DFT results

orthorhombic Ag2FBr (space group #38), at 8 GPa by GGA-PBEsol → a 3.842 Å, cell parameter along the c axis 9.370 Å, crystal density 7.982 g/cm3, average nearest-neighbour interatomic distance 2.438 Å, shortest F–neighbor distance in the first coordination shell 2.301 Å, distance from F to its farthest first-shell neighbor 2.998 Å
tetragonal Co2NiSi6 (space group #139) by GGA-PBE → a 3.797 Å, cell parameter along the c axis 16.13 Å, crystal density 4.926 g/cm3, average nearest-neighbour interatomic distance 2.313 Å, shortest Ni–neighbor distance in the first coordination shell 2.345 Å, distance from Ni to its farthest first-shell neighbor 2.345 Å
rhombohedral ordered InSe0.5S0.5 (space group #160), at 6 GPa by PBE+D3(BJ) → a 3.804 Å, cell parameter along the c axis 23.09 Å, crystal density 5.863 g/cm3, average nearest-neighbour interatomic distance 2.538 Å, shortest S–neighbor distance in the first coordination shell 2.496 Å, distance from S to its farthest first-shell neighbor 2.496 Å
orthorhombic FePtAuNi (space group #47), at 4 GPa by GGA-PBE → a 3.682 Å, b lattice parameter 3.820 Å, cell parameter along the c axis 3.960 Å, crystal density 15.10 g/cm3, average nearest-neighbour interatomic distance 2.653 Å, shortest Ni–neighbor distance in the first coordination shell 2.653 Å
α-boron, +3% uniaxial deformation along [1-100] by GGA-PBEsol → a 4.982 Å, cell parameter along the c axis 12.48 Å, crystal density 2.453 g/cm3, average nearest-neighbour interatomic distance 1.725 Å, shortest B–neighbor distance in the first coordination shell 1.670 Å, distance from B to its farthest first-shell neighbor 2.068 Å [observed: unstrained B (R-3m): a = 4.916, c = 12.575 Å (powder X-ray diffraction); unstrained B (amorphous): density 2.37 g/cm³ (293 K)]
hexagonal ordered Sn0.5Ge0.5 (space group #186), at 1 GPa by GGA-PBEsol → a 4.280 Å, cell parameter along the c axis 7.043 Å, crystal density 5.687 g/cm3, average nearest-neighbour interatomic distance 2.625 Å, shortest Sn–neighbor distance in the first coordination shell 2.625 Å, distance from Sn to its farthest first-shell neighbor 2.637 Å
hexagonal La2Pb (space group #194) by GGA-PBE → a 5.763 Å, cell parameter along the c axis 6.953 Å, crystal density 8.053 g/cm3, average nearest-neighbour interatomic distance 3.377 Å
KScNb2O6 (space group P4/mmm) by GGA-PBE → a 4.017 Å, cell parameter along the c axis 7.943 Å, crystal density 4.739 g/cm3, average nearest-neighbour interatomic distance 2.147 Å
monoclinic ZnAl6SnN8 (space group #6) by GGA-PBE → a 5.167 Å, b lattice parameter 6.373 Å, cell parameter along the c axis 5.541 Å, crystal density 4.169 g/cm3, average nearest-neighbour interatomic distance 1.913 Å, angle β between the conventional lattice vectors a and c 90.15 deg
orthorhombic SrMn3Fe4O12 (space group #71) by PBE+U → a 7.499 Å, b lattice parameter 7.554 Å, cell parameter along the c axis 7.581 Å
Co2AlBi (space group P21), +1% uniaxial strain along [010] by GGA-PBE → a 4.884 Å, b lattice parameter 5.014 Å, cell parameter along the c axis 4.970 Å, crystal density 9.657 g/cm3, average nearest-neighbour interatomic distance 2.485 Å, shortest Al–neighbor distance in the first coordination shell 2.404 Å
monoclinic Ru4Ir (space group #8), +3% uniaxial deformation along [010] by GGA-PBEsol → a 9.667 Å, b lattice parameter 2.781 Å, cell parameter along the c axis 10.20 Å, crystal density 14.48 g/cm3, average nearest-neighbour interatomic distance 2.620 Å, shortest Ir–neighbor distance in the first coordination shell 2.618 Å
trigonal Cd6S3Se2Te (space group #156), biaxial ε_∥ = +0.75%, (0001) plane by GGA-PBE → a 4.357 Å, cell parameter along the c axis 21.10 Å, crystal density 5.056 g/cm3, average nearest-neighbour interatomic distance 2.620 Å, shortest Se–neighbor distance in the first coordination shell 2.664 Å, distance from Se to its farthest first-shell neighbor 2.689 Å
rhombohedral PtCoNi6 (space group #166) by GGA-PBEsol → a 3.981 Å, cell parameter along the c axis 19.52 Å, crystal density 11.27 g/cm3, average nearest-neighbour interatomic distance 2.375 Å
CsCl-type ruthenium aluminide by GGA-PBEsol → a 2.975 Å, crystal density 8.075 g/cm3, average nearest-neighbour interatomic distance 2.577 Å [observed: a = 2.992 Å (diffraction), density 7.95 g/cm³ (B2)]
monoclinic ordered CGe0.5Si0.5 (space group #12), at 3 GPa by GGA-PBE → a 9.319 Å, b lattice parameter 2.756 Å, cell parameter along the c axis 6.947 Å, crystal density 4.659 g/cm3, average nearest-neighbour interatomic distance 1.777 Å, shortest Ge–neighbor distance in the first coordination shell 2.076 Å